| compound | symmetry | method | result | experiment |
|---|---|---|---|---|
| rhombohedral Ge₅S₃Te₂ | R-3m | DFT-PBEsol | density 5.505 g/cm³; mean distance to the nearest neighbour 2.763 Å; lattice constant a 3.946 Å; lattice constant c 47.96 Å; mean distance from the Ge site to its 6 nearest neighbours 2.786 Å | - |
| monoclinic Ag₂CO₃ (silver carbonate) | C2/m | DFT-PBEsol | density 6.047 g/cm³; mean distance to the nearest neighbour 1.683 Å; lattice constant a 9.193 Å; lattice constant b 5.075 Å; β of the conventional cell 111.4 °; mean distance from the Ag site to its first shell of neighbours 2.841 Å | Ag2CO3 (P21/m): density = 6070 kg/m³, or 6.07 g/cm³ |
| Ga2O3 | R3m | DFT-PBEsol | density 6.056 g/cm³; mean distance to the nearest neighbour 1.946 Å; lattice constant a 3.153 Å; lattice constant c 17.91 Å; mean distance from the Ga site to its first shell of neighbours 1.988 Å | Ga2O3 (corundum, R-3c): density = 6.44 g/cm³ (calculated from unit cell) |
| ZrSnO4 | Pmn21 | DFT-PBEsol | density 6.068 g/cm³; mean distance to the nearest neighbour 2.074 Å; lattice constant a 3.226 Å; lattice constant b 9.637 Å; lattice constant c 4.822 Å; mean distance from the Zr site to its 6 nearest neighbours 2.095 Å | - |
| Ti2IrRuSi4 | Pm | DFT-PBEsol | density 7.548 g/cm³; mean distance to the nearest neighbour 2.409 Å; lattice constant a 4.695 Å; lattice constant b 3.863 Å; lattice constant c 6.086 Å; β of the conventional cell 92.33 ° | - |
| cubic rubidium lead bromide | - | DFT-PBEsol | density 4.365 g/cm³; mean distance to the nearest neighbour 3.180 Å; lattice constant a 5.873 Å; mean distance from the Rb site to its 12 nearest neighbours 4.152 Å | - |
| rhombohedral perovskite lanthanum gallate | - | DFT-PBE | density 6.992 g/cm³; mean distance to the nearest neighbour 2.087 Å; lattice constant a 5.600 Å; lattice constant c 13.46 Å; mean distance from the La site to its 3 nearest neighbours 2.408 Å | a = 5.543, c = 13.433 Å (diffraction); LaGaO3 (perovskite, Pnma): density = 7.208 g/cm³ (from unit-cell volume) |
| monoclinic Nb₂Sn₂S₅Se₃ | Cm | rev-vdW-DF2 | density 4.846 g/cm³; mean distance to the nearest neighbour 2.519 Å; lattice constant a 24.33 Å; lattice constant b 3.599 Å; lattice constant c 6.641 Å; β of the conventional cell 104.8 ° | - |
| orthorhombic MgZnO₂ (magnesium zinc oxide) | Pmn2₁ | DFT-PBE | density 4.122 g/cm³; mean distance to the nearest neighbour 1.990 Å | - |
| orthorhombic Ba₂ZrTiO₆ (barium zirconium titanium oxide) | Amm2 | DFT-PBEsol | density 6.133 g/cm³; mean distance to the nearest neighbour 2.117 Å; lattice constant a 8.062 Å; lattice constant b 5.833 Å; lattice constant c 5.870 Å; mean distance from the Zr site to its 6 nearest neighbours 2.082 Å | - |
| 2H-gallium antimonide | - | DFT-PBE | density 5.297 g/cm³; mean distance to the nearest neighbour 2.688 Å; lattice constant a 4.381 Å; lattice constant c 7.223 Å; mean distance from the Ga site to its 4 nearest neighbours 2.691 Å | GaSb (sphalerite, F-43m): density = 5.619 g/cm³ |
| tetragonal ZnSnO₂ (zinc tin oxide) | P4mm | PBE+D3(BJ) | density 5.333 g/cm³; mean distance to the nearest neighbour 2.071 Å; lattice constant a 3.880 Å; lattice constant c 4.469 Å; mean distance from the Zn site to its 4 nearest neighbours 2.017 Å | - |
| tetragonal GeSi₂ | I-4m2 | DFT-PBE | density 3.332 g/cm³; mean distance to the nearest neighbour 2.397 Å; lattice constant a 3.926 Å; lattice constant c 16.65 Å; mean distance from the Ge site to its 4 nearest neighbours 2.416 Å | - |
| Ni2CuAg | F-43m | DFT-r2SCAN | density 9.622 g/cm³; mean distance to the nearest neighbour 2.530 Å; lattice constant a 5.842 Å; mean distance from the Ag site to its 8 nearest neighbours 2.530 Å | - |
| simple cubic silicon | - | DFT-PBE | density 2.866 g/cm³; mean distance to the nearest neighbour 2.534 Å; lattice constant a 2.534 Å; mean distance from the Si site to its 3 nearest neighbours 2.534 Å | Si (diamond type, Fd-3m): density = 2.33 g/cm³ |
| Hg2BiBr | R3m | PBE+D3(BJ) | density 7.731 g/cm³; mean distance to the nearest neighbour 2.891 Å; lattice constant a 4.921 Å; lattice constant c 21.20 Å; mean distance from the Bi site to its 4 nearest neighbours 2.838 Å | - |